DFT results

r2SCAN predicts that Ta$_{8}$Co (No. 139) (-2% biaxial strain in the (001) plane) has a lattice parameter a of 9.439 Å, a cell length c of 3.392 Å, a D$_{calc}$ of 16.55 g/cm³, a mean nearest-neighbour (NN) spacing of 2.761 Å, a shortest Co–neighbor distance in the first coordination shell of 2.743 Å and a maximum distance from Co to its first-shell neighbors of 2.743 Å. r2SCAN gives SnSi$_{6}$C$_{2}$Ge$_{5}$ (No. 160) a lattice parameter a of 3.763 Å, a cell length c of 64.76 Å, a D$_{calc}$ of 4.229 g/cm³, a mean nearest-neighbour (NN) spacing of 2.202 Å, a shortest Si–neighbor distance in the first coordination shell of 1.885 Å and a maximum distance from Si to its first-shell neighbors of 2.389 Å. r2SCAN gives IrNiSi (No. 129) (at 3 GPa) a lattice parameter a of 3.496 Å, a cell length c of 5.964 Å, a D$_{calc}$ of 12.71 g/cm³, a mean nearest-neighbour (NN) spacing of 2.322 Å, a shortest Ni–neighbor distance in the first coordination shell of 2.312 Å and a maximum distance from Ni to its first-shell neighbors of 2.739 Å. In the lab, C6H10N2O4 (Ibam) shows a = 8.251, b = 12.409, c = 7.026 Å (293 K, diffraction, on the paper's own axes). r2SCAN+D3(BJ) gives C$_{6}$H$_{10}$N$_{2}$O$_{4}$ (No. 72) (at 1.5 GPa) a lattice parameter a of 8.189 Å, a b of 12.14 Å, a cell length c of 6.564 Å, a D$_{calc}$ of 1.773 g/cm³, a mean nearest-neighbour (NN) spacing of 1.125 Å and a shortest H–neighbor distance in the first coordination shell of 1.032 Å. PBEsol gives Ti$_{3}$Cr$_{2}$C$_{2}$N$_{3}$ (No. 107) (at 4 GPa) a lattice parameter a of 2.932 Å, a cell length c of 20.80 Å, a D$_{calc}$ of 5.828 g/cm³, a mean nearest-neighbour (NN) spacing of 2.046 Å, a shortest Ti–neighbor distance in the first coordination shell of 2.056 Å and a maximum distance from Ti to its first-shell neighbors of 2.145 Å. HSE06 predicts that MgHg$_{2}$ZnTe$_{4}$ (No. 115) (+1% uniaxial strain along [001]) has a lattice parameter a of 4.533 Å, a cell length c of 12.98 Å, a D$_{calc}$ of 6.233 g/cm³, a mean nearest-neighbour (NN) spacing of 2.766 Å, a shortest Hg–neighbor distance in the first coordination shell of 2.833 Å and a maximum distance from Hg to its first-shell neighbors of 2.836 Å. HSE06+D3 gives Cl$_{3}$F (No. 36) a lattice parameter a of 7.131 Å, a b of 8.464 Å, a cell length c of 7.589 Å, a D$_{calc}$ of 1.817 g/cm³ and a mean nearest-neighbour (NN) spacing of 1.808 Å. PBEsol predicts that Ag$_{7}$Cu (No. 69) has a lattice parameter a of 5.669 Å, a b of 8.036 Å, a cell length c of 11.27 Å, a D$_{calc}$ of 10.59 g/cm³ and a mean nearest-neighbour (NN) spacing of 2.771 Å. r2SCAN gives RuCo$_{2}$Ni$_{2}$Si$_{10}$ (No. 160) a lattice parameter a of 3.774 Å, a cell length c of 47.83 Å, a D$_{calc}$ of 5.212 g/cm³, a mean nearest-neighbour (NN) spacing of 2.296 Å, a shortest Ni–neighbor distance in the first coordination shell of 2.303 Å and a maximum distance from Ni to its first-shell neighbors of 2.396 Å. PBEsol gives Sc$_{5}$Al$_{3}$ (No. 123) a lattice parameter a of 3.123 Å, a cell length c of 16.53 Å, a D$_{calc}$ of 3.148 g/cm³ and a mean nearest-neighbour (NN) spacing of 2.947 Å. r2SCAN predicts that TiCr$_{5}$Ga$_{2}$ (No. 115) has a lattice parameter a of 4.652 Å, a cell length c of 4.581 Å, a D$_{calc}$ of 7.493 g/cm³, a shortest Ti–neighbor distance in the first coordination shell of 2.290 Å and a maximum distance from Ti to its first-shell neighbors of 2.290 Å. r2SCAN gives BaSrCu2O8 (P1) a lattice parameter a of 4.601 Å, a b of 5.908 Å, a cell length c of 6.237 Å, a D$_{calc}$ of 4.828 g/cm³ and a mean nearest-neighbour (NN) spacing of 1.760 Å. r2SCAN gives TaMoNiAl (No. 216) a lattice parameter a of 6.171 Å, a D$_{calc}$ of 10.25 g/cm³ and a mean nearest-neighbour (NN) spacing of 2.672 Å. HSE06 predicts that Pb$_{3}$CdS$_{2}$Se$_{2}$ (No. 160) (-1.5% biaxial strain in the (11-20) plane) has a lattice parameter a of 4.171 Å, a cell length c of 40.56 Å, a D$_{calc}$ of 7.675 g/cm³, a mean nearest-neighbour (NN) spacing of 2.873 Å, a shortest Pb–neighbor distance in the first coordination shell of 2.914 Å and a maximum distance from Pb to its first-shell neighbors of 3.049 Å. r2SCAN predicts that Bi$_{5}$As$_{4}$Te (No. 71) (at 3 GPa) has a lattice parameter a of 4.107 Å, a b of 5.993 Å, a cell length c of 22.03 Å, a D$_{calc}$ of 9.019 g/cm³, a mean nearest-neighbour (NN) spacing of 2.915 Å and a shortest Te–neighbor distance in the first coordination shell of 2.996 Å. r2SCAN gives ThCu$_{2}$Sb$_{2}$ (No. 164) (+2.25% biaxial strain in the (0001) plane) a lattice parameter a of 4.520 Å, a cell length c of 6.863 Å, a D$_{calc}$ of 8.242 g/cm³, a mean nearest-neighbour (NN) spacing of 2.745 Å, a shortest Th–neighbor distance in the first coordination shell of 3.225 Å and a maximum distance from Th to its first-shell neighbors of 3.400 Å. In the lab, Mn3N2 (tetragonal, I4/mmm) shows a = 2.974, c = 12.126 Å. r2SCAN gives eta-trimanganese dinitride (no spin) a lattice parameter a of 2.756 Å, a cell length c of 11.26 Å, a D$_{calc}$ of 7.492 g/cm³ and a mean nearest-neighbour (NN) spacing of 1.912 Å. Experimentally, Bi2GeO5 (Cmc21) has a = 15.667, b = 5.493, c = 5.376 Å (diffraction, on the paper's own axes). r2SCAN gives Bi$_{2}$GeO$_{5}$ (No. 36) (+1.5% biaxial strain in the (001) plane) a lattice parameter a of 15.97 Å, a b of 5.604 Å, a cell length c of 5.365 Å, a D$_{calc}$ of 7.894 g/cm³, a mean nearest-neighbour (NN) spacing of 1.964 Å and a shortest Ge–neighbor distance in the first coordination shell of 1.742 Å. HSE06 gives Cd$_{4}$MgHgSe$_{4}$Te$_{2}$ (No. 25) (at 3 GPa) a lattice parameter a of 4.361 Å, a b of 4.365 Å, a cell length c of 18.27 Å, a D$_{calc}$ of 5.948 g/cm³ and a mean nearest-neighbour (NN) spacing of 2.632 Å. r2SCAN gives HfWTi$_{2}$Si$_{4}$ (No. 25) (at 6 GPa) a lattice parameter a of 3.021 Å, a b of 8.145 Å, a cell length c of 4.839 Å, a D$_{calc}$ of 7.955 g/cm³, a mean nearest-neighbour (NN) spacing of 2.600 Å and a shortest Ti–neighbor distance in the first coordination shell of 2.566 Å. r2SCAN+rVV10 gives Hf3SnSe7Te (P3m1) (+2.4% biaxial strain in the (0001) plane) a lattice parameter a of 3.885 Å, a cell length c of 24.97 Å, a D$_{calc}$ of 6.790 g/cm³, a mean nearest-neighbour (NN) spacing of 2.719 Å, a shortest Se–neighbor distance in the first coordination shell of 2.695 Å and a maximum distance from Se to its first-shell neighbors of 2.735 Å. HSE06 predicts that Cu2ZnGeS4 (Ama2) (-2% biaxial strain in the (001) plane) has a lattice parameter a of 7.427 Å and a b of 7.412 Å. Experiment gives Zr3Al2 (P42/mnm) at ambient pressure a density of 5.34 g/cm³ (X-ray density). r2SCAN predicts that Zr$_{3}$Al$_{2}$ (No. 127) (at 10 GPa) has a lattice parameter a of 7.507 Å, a cell length c of 3.367 Å, a D$_{calc}$ of 5.734 g/cm³, a mean nearest-neighbour (NN) spacing of 2.711 Å and an average first-shell bond length around the Zr site of 3.006 Å. PBEsol predicts that Nb$_{2}$Fe$_{3}$Co (No. 194) (at 12 GPa) has a lattice parameter a of 4.620 Å, a cell length c of 7.670 Å, a D$_{calc}$ of 9.657 g/cm³, a mean nearest-neighbour (NN) spacing of 2.428 Å, a shortest Co–neighbor distance in the first coordination shell of 2.350 Å and a maximum distance from Co to its first-shell neighbors of 2.350 Å.